First-principles data

Q: What does optB88-vdW give for TaMoCuAl5 (#123) ((001) biaxial strain, ε_∥ = -3%, ε_⊥ = 0)?
A: The DOS within ~0.2 eV of E_F is 0.334 states/eV per atom.

Q: What does GFN1-xTB (tight binding) give for HfSi5N8 (#82)?
A: The C33 is 246.6 GPa and the C44 is 80.94 GPa.

Q: What does mBJ give for Rb2NaAlF6 (#225) (cell parameters taken from K2NaAlF6)?
A: The m_e* is 0.56 m_e.

Q: What does MACE-MPA-0 (machine-learned potential) give for HgZnSeTe (#3)?
A: The K_0 is 29 GPa.

In experiments on TiO2 (phase not stated), the formation enthalpy is -912 kJ/mol, or -3.15 eV/atom (rhombic form).
Task: estimate the LAK result for cubic titanium dioxide (#225) (remark: doubtful: it includes the strain energy of another functional's geometry).
Answer: heat of formation -3.14 eV atom⁻¹

Q: What does GGA-PBEsol give for Na5LiSe6 (#189) (under 1.5 GPa)?
A: The atomic volume is 23.1 A^3/atom.

Task: estimate the GGA-PBEsol result for Sn4GeSeTe4 (#160) ((0001) biaxial strain, ε_∥ = +2.4%, ε_⊥ = 0).
Answer: mean nearest-neighbour distance 3.015 angstrom, minimum first-shell distance around Ge 2.944 angstrom and longest Ge bond length in the first coordination shell 3.060 angstrom

Task: estimate the GGA-PBE result for LiSbO2 (#166).
Answer: C44 19.94 GPa

Task: estimate the r²SCAN result for a freestanding sheet of bismuth telluroiodide (in-plane strain: -0.75%, biaxial) (remark: doubtful).
Answer: electron affinity (EA) 3.91 eV

Task: estimate the revPBE result for CdSnCu2Se4 (#5).
Answer: DOS within ~0.4 eV of E_F 0.466 states/eV per atom

Q: What does GLLB-SC give for Zr3SiO8 (#215) (under uniaxial strain of +3.6% in the [110] direction)?
A: The computed E_g^dir is 6.691 eV.

Task: estimate the GGA-PBE result for Fe2PtNi (#47).
Answer: lattice parameter a 2.648 angstrom, unit cell dimension b 3.672 angstrom, cell length c 5.230 angstrom, volumetric mass density 11.94 g cm⁻³ and mean nearest-neighbour distance 2.522 angstrom

Q: What does GGA-PBE give for CrTaNb4N6 (#156)?
A: The volumetric mass density is 9.041 g cm⁻³, the mean nearest-neighbour distance is 2.196 angstrom, the lattice parameter a is 2.934 angstrom, the cell length c is 16.97 angstrom and the average Cr-site bond length (6 nearest neighbors) is 2.126 angstrom.

Q: What does r²SCAN give for Hf6CN3 (#6) (biaxial ε_∥ = +1.5%, (100) plane)?
A: The DOS within ~0.2 eV of E_F is 0.374 states/eV per atom and the mean in-plane normal stress in the tension-positive convention is 7.089 GPa.

Task: estimate the GGA-PBE result for CdPt3 (#221).
Answer: atomic volume 16.5 A^3/atom

Q: What does PBE+D3(BJ) give for VSnTe4 (#156)?
A: The atomic volume is 27.5 A^3/atom.

In experiments on unstrained SiO2 (P3221), the highest zone-centre phonon is 1157 cm⁻¹ (1.5 K, infrared reflectivity fit).
Q: What does PET-MAD-S 1.6 (machine-learned potential) give for α-quartz silica (#154) (biaxial ε_∥ = -1%, (0001) plane) (remark: without LO-TO splitting)?
A: The maximum zone-center phonon frequency (no LO-TO splitting) is 1115 cm⁻¹.

Q: What does GGA-PBEsol give for LiI (P63mc) (-1.5% biaxial strain in the (0001) plane)?
A: The (0001) out-of-plane strain is 1.521 %.

Q: What does SCAN give for GaB2N2P (#156)?
A: The atomic volume is 9.7 A^3/atom.

Q: What does SevenNet-l3i5 (machine-learned potential) give for ZnHfO3 (#161) (biaxial ε_∥ = -2%, (11-20) plane)?
A: The ΔE vs. the undeformed cell is 7.678 meV per atom and the mean in-plane normal stress in the tension-positive convention is -5.262 GPa.

Q: What does PBE+U give for RbAg7Co2O6 (#12)?
A: The total magnetic moment per atom is 0.00 μ_B/atom.

Q: What does rev-vdW-DF2 give for SnGeO2 (#129) (biaxial ε_∥ = +1.6%, (001) plane)?
A: The ΔE vs. the undeformed cell is 4.337 meV per atom and the mean in-plane normal stress in the tension-positive convention is 2.852 GPa.

Task: estimate the r²SCAN result for Pd2Au (#71).
Answer: atomic volume 15.8 A^3/atom

Task: estimate the rVV10 result for GeBi2Ga2Se7 (#164).
Answer: volumetric mass density 6.323 g cm⁻³, mean nearest-neighbour distance 2.788 angstrom, lattice parameter a 4.018 angstrom, cell length c 22.22 angstrom and average distance from the Se site to its first coordination shell 2.868 angstrom